First-principles data

According to PBE, β-HGaO2 (Pmn21) (at 10 GPa) has an atomic volume of 7.7 Å³ per atom. Measurements on HGaO2 (Pnma) at ambient pressure find a volume of 8.19 Å³/atom (diffraction).
At the PET-OMat-S+D3(BJ) (machine-learned potential) level, In2SeS (P-6m2, hexagonal) shows an atomic volume of 27.9 Å³ per atom.
According to r²SCAN, SnGeSi2O8 (C2, monoclinic) has an atomic volume of 15.1 Å³ per atom.
At the PBE level, Sb3B5As8 (Pm, monoclinic) shows an atomic volume of 21.5 Å³ per atom.
At the CHGNet 0.3.0 (machine-learned potential) level, 4H-germanium shows an atomic volume of 23.8 Å³ per atom. Measurements on Ge (Fd-3m) find a volume of 22.64 Å³/atom (298 K, diffraction).
According to PBEsol, wurtzite CdSe (P63mc) has an atomic volume of 28.3 Å³ per atom. When it is measured, the volume is 28.05 Å³/atom (diffraction).
At the rigid-ion Morse (force field) level, Ba3ZrTi2O9 (Pmm2, orthorhombic) (at 5 GPa) (remark: doubtful) shows an atomic volume of 13.2 Å³ per atom.
At the PBEsol level, Al5P2As2Sb (I-4m2) shows an atomic volume of 23.0 Å³ per atom.